Fe<sub>2</sub>O<sub>3</sub> (diiron trioxide) (C2/m) / r²SCAN+U / modulus of rigidity: 59 GPa / Young modulus: 156 GPa; vs experimental value: Fe2O3 (hematite, R-3c): shear modulus 92.8 GPa (isotropic mean value for mineral), Young's modulus 200 GPa (approximate)
Zn<sub>2</sub>AuInO<sub>4</sub> (R3m), species: O2, start: crystal / r2SCAN meta-GGA (remark: the crystal is unstable) / energy required to liberate one O<sub>2</sub> molecule: 0.20 eV per molecule
Nb<sub>2</sub>O<sub>3</sub> (diniobium trioxide) (Pbcn), non-spin-polarized / r2SCAN meta-GGA / volume per atom: 11.0 Å3/atom
Zn<sub>3</sub>GeO<sub>5</sub> (Pmn2<sub>1</sub>) / r2SCAN meta-GGA / mass density: 5.05 g/cm3 / signed distance to the hull of all other phases (positive above): 31 meV/atom / atomization energy per atom: 4.20 eV/atom
TiCr<sub>2</sub>In (P4/nmm) / r2SCAN meta-GGA / volume per atom: 16.6 Å3/atom
WFe<sub>6</sub>Si (P4/mmm) / r2SCAN meta-GGA / mass density: 9.70 g/cm3 / signed distance to the hull of all other phases (positive above): 103 meV/atom / atomization energy per atom: 5.10 eV/atom / density of states at the Fermi level: 0.69 per eV per atom
Fe<sub>3</sub>Co<sub>3</sub>Si<sub>2</sub> (R3m) / r2SCAN meta-GGA / largest local moment: 2.96 μB / μ<sub>0M</sub>: 1.48 T / abs((N_↑ − N_↓)/(N_↑ + N_↓)) at E<sub>F</sub>: 100 % / energy advantage of parallel spin alignment over the best alternative arrangement: 87 meV per magnetic atom; vs experimental value: Fe1.5Co1.5Si (alloy, Fm-3m): saturation moment per atom 1.405 μB (1.8 K, SQUID magnetometry)
CaCo<sub>2</sub>Zn<sub>3</sub> (P6/mmm) / r2SCAN meta-GGA / bulk modulus B: 81 GPa
NaNiO2 (Pna21) / r²SCAN+U / volume per atom: 13.0 Å3/atom; vs experimental value: NaNiO2 (C2/m): volume 9.98 Å³/atom (diffraction)
SnGeN<sub>2</sub> (I-42d) / HSE06 hybrid DFT / theoretical smallest direct gap: 1.04 eV
Ba<sub>2</sub>SmMgN<sub>3</sub> (Pnma) / r2SCAN meta-GGA / volume per atom: 19.1 Å3/atom
NaTcO(AsO4) (C2/c), (10-1) surface / r2SCAN meta-GGA (remark: may be polar) / surface energy per unit area: 0.73 J m⁻²